Formula	Symmetry	Case	measured	Method	Cell volume per atom [Å³ per atom]
Ti<sub>6</sub>MnCo	I4/mmm, no. 139	at 1.5 GPa	-	r²SCAN	14.9
InGa<sub>2</sub>P<sub>2</sub>Sb	Imm2, no. 44	+1% biaxial strain in the (010) plane	-	r²SCAN	24.9
Al<sub>6</sub>C<sub>3</sub>N<sub>2</sub>	R-3m, no. 166	+1% uniaxial strain along [1-100]	unstrained Al6C3N2 (R-3m): volume 11.08 Å³/atom (diffraction)	r²SCAN	11.2
Mg<sub>4</sub>PdAg<sub>2</sub>	R-3m, no. 166	-	-	PET-OMat-S (machine-learned potential)	19.6
Co<sub>2</sub>N	P4<sub>2</sub>/mnm, no. 136	-	Co2N (Pnnm): volume 9.52 Å³/atom (diffraction)	LDA	8.7
LaPdSi<sub>2</sub>	Cmcm, no. 63	-	-	HSE	19.5
MgCd	P4/mmm	-	MgCd (Pmma): volume 21.31 Å³/atom (diffraction)	MACE-MPA-0 (machine-learned potential)	21.7
VPO<sub>5</sub>	P4<sub>2</sub>/mbc, no. 135	-	VPO5 (Pnma): volume 11.87 Å³/atom (diffraction)	WC	12.4
Ag<sub>4</sub>In<sub>3</sub>	I4/mmm, no. 139	at 20 GPa	-	MACE-MPA-0 (machine-learned potential)	17.2
MgAl<sub>2</sub>O<sub>4</sub>	R3m, no. 160	-	MgAl2O4 (Fd-3m): volume 9.45 Å³/atom (diffraction)	rigid-ion Morse (force field)	9.4
Sc<sub>3</sub>SnO<sub>2</sub>	P6<sub>3</sub>/mmc, no. 194	-	-	HSE	14.6
Co2Pt4AuCu	P4mm	+3% biaxial strain in the (110) plane	-	GGA-PBEsol	14.1
MnPd<sub>4</sub>Cu<sub>3</sub>Ni	Fmm2, no. 42	at 2 GPa	-	MACE-MPA-0 (machine-learned potential)	13.6
TiAg<sub>6</sub>Al<sub>5</sub>	Cmmm, no. 65	+0.5% biaxial strain in the (001) plane	-	r²SCAN	16.5
NbVO<sub>5</sub>	P4/nmm, no. 129	-	-	MS1	13.8
W<sub>2</sub>TaS<sub>2</sub>Se<sub>2</sub>Te<sub>2</sub>	P3m1, no. 156	-	-	r2SCAN+D3(BJ)	21.9